## Co1 Li1 Se2 (space group R-3m)
PET-OMat-S (machine-learned potential) results
energy of formation: -0.59 eV per atom

## CsRbAgP (space group P21/m)
HSE06 hybrid DFT results
density: 4.387 g/cm³
mean distance to the nearest neighbour: 3.019 Å
lattice constant a: 6.585 Å
lattice constant b: 6.302 Å
lattice constant c: 6.802 Å
β of the conventional cell: 106.6 °

## Ga1 Rh2 Ti1 (space group Fm-3m)
SevenNet-0 (machine-learned potential) results
volume: 14.5 Å³ per atom

## Co3 Cr1 S4 (space group P-43m)
DFT (PBEsol) results
bulk modulus: 75 GPa

## Li2PtF6 (space group Fm-3m)
HSE06 hybrid DFT results
density: 4.522 g/cm³
mean distance to the nearest neighbour: 2.111 Å
lattice constant a: 7.799 Å
mean distance from the F site to its first shell of neighbours: 1.926 Å
observed: Li2PtF6 (Na2SnF6 type, P21/c): density 5.41 g/cm³ (X-ray)

## Fe7InCN (space group F-43m)
DFT (PBEsol) results
net moment: 1.02 μB per atom

## C2H18ZnN2O12S2 (space group P-1), at p = 1 GPa
MACE-MPA-0+D3(BJ) (machine-learned potential) results
volume: 8.5 Å³ per atom

## La2Ni2In (space group P4/mbm), +3.6% biaxial strain in the (100) plane
DFT-LDA results
calculated band gap: 0.00 eV
observed: unstrained La2Ni2In (P4/mbm): band gap 0 eV (a metal, no gap)

## Sc3TeS2 (space group P-3m1), -0.75% biaxial strain in the (0001) plane
TM results
calculated band gap: 0.00 eV

## Ca2Al3GaTe8 (space group C2)
PBEsol0 results
calculated smallest direct gap: 3.519 eV

## Ag2 Mg1 Se4 Sn1 (space group I-42m), under biaxial strain of +0.75% in the (110) plane
HSE06 hybrid DFT results
lattice constant a: 5.945 Å
lattice constant c: 12.58 Å
density: 5.038 g/cm³
mean distance to the nearest neighbour: 2.588 Å
shortest distance from Se to its first shell of neighbours: 2.552 Å
longest distance from Se to its first shell of neighbours: 2.673 Å

## NbW5Mo (space group Fmm2), -2% biaxial strain in the (010) plane
HSE03 results
calculated band gap: 0.00 eV